Calculated properties

orthorhombic LaScO3 (Pnma) / B3LYP / theoretical min. direct gap 6.06 eV [observed: band gap 6.0 eV (onset of optical conductivity)]
Nb2CAs MAX phase (P6_3/mmc, #194) / revPBE+D3 / lattice constant a 3.272 Å / length of lattice vector c 11.866 Å [observed: a = 3.31, c = 11.9 Å (MAX phase)]